{"formula": "La₂PdCu₃", "sg": "Fmmm", "xc": "DFT (r2SCAN)", "bulk modulus [GPa]": 77}
{"formula": "C₁₂H₁₂CrO₆", "sg": "R3", "xc": "r²SCAN+rVV10", "bulk modulus [GPa]": 14}
{"formula": "LiFeGe₂O₆", "sg": "C2/c", "xc": "r²SCAN+U", "bulk modulus [GPa]": 92}
{"formula": "Sr₂CaPd₆PtB₂", "sg": "R-3m", "xc": "DFT (r2SCAN)", "bulk modulus [GPa]": 110}
{"formula": "cristobalite silica", "sg": "P4₁2₁2", "expt.": "bulk modulus 16.4 GPa (α-cristobalite, 298 K, adiabatic, Voigt-Reuss-Hill average)", "xc": "DFT (r2SCAN)", "bulk modulus [GPa]": 15}
{"formula": "MoRh2Zn", "sg": "P4/mmm", "xc": "DFT (r2SCAN)", "bulk modulus [GPa]": 233}
{"formula": "La₃ZnAlS₇", "sg": "P6₃", "xc": "DFT (r2SCAN)", "bulk modulus [GPa]": 59}
{"formula": "Cu₂HgGeTe₃S", "sg": "Cm", "xc": "r²SCAN+rVV10", "bulk modulus [GPa]": 59}
{"formula": "zinc-blende CdTe", "sg": "F-43m", "expt.": "bulk modulus 42 GPa (zincblende, powder, high-pressure XRD)", "xc": "r²SCAN+rVV10", "bulk modulus [GPa]": 42}
{"formula": "SnAs2O4", "sg": "P21/c", "xc": "DFT (r2SCAN)", "bulk modulus [GPa]": 17}
{"formula": "CrMo₂Te₂Se₄", "sg": "Pc", "xc": "r²SCAN+rVV10", "bulk modulus [GPa]": 44}
{"formula": "La₃Pd₂Zn₉", "sg": "Immm", "xc": "DFT (r2SCAN)", "bulk modulus [GPa]": 79}
{"formula": "Sc₃TiFe₈", "sg": "R3m", "xc": "DFT (r2SCAN)", "bulk modulus [GPa]": 136}
{"formula": "Ni₅Pt₇", "sg": "Pmm2", "xc": "DFT (r2SCAN)", "bulk modulus [GPa]": 226}
{"formula": "Tl₂PbCr₂O₈", "sg": "R-3m", "xc": "DFT (r2SCAN)", "bulk modulus [GPa]": 40}
{"formula": "TbNiGe2", "sg": "Cmcm", "xc": "DFT (r2SCAN)", "bulk modulus [GPa]": 111}
{"formula": "Al₂CS", "sg": "P-4m2", "xc": "DFT (r2SCAN)", "bulk modulus [GPa]": 122}
{"formula": "G-phase Ti₆Ni₇Al₁₆", "xc": "DFT (r2SCAN)", "bulk modulus [GPa]": 144}
{"formula": "Y3Mg3PtGe2", "sg": "P-62m", "xc": "DFT (r2SCAN)", "bulk modulus [GPa]": 80}
{"formula": "BiCo₂BP₂O₁₀", "sg": "P2₁/m", "xc": "r²SCAN+U", "bulk modulus [GPa]": 117}
{"formula": "Mg₆RhPt₅", "sg": "Cmmm", "xc": "DFT (r2SCAN)", "bulk modulus [GPa]": 131}
{"formula": "CrRh₆Pt", "sg": "P4/mmm", "xc": "DFT (r2SCAN)", "bulk modulus [GPa]": 250}
{"formula": "CsCeS2F", "sg": "P21/m", "xc": "r²SCAN+rVV10", "bulk modulus [GPa]": 28}
{"formula": "Fe₂AsTe₃", "sg": "Pm", "xc": "DFT (r2SCAN)", "bulk modulus [GPa]": 81}